crystal; symmetry; theory; calculated band gap [eV]; lab value
Ba2OSe; P4/nmm; hybrid DFT (HSE06); 3.07; -
Ag4IBr3; Pm-3m; r2SCAN+rVV10; 1.07; AgBr0.75I0.25 (alloy, Fm-3m): band gap 2.45 eV (4.2 K, analysis of the indirect optical absorption edge)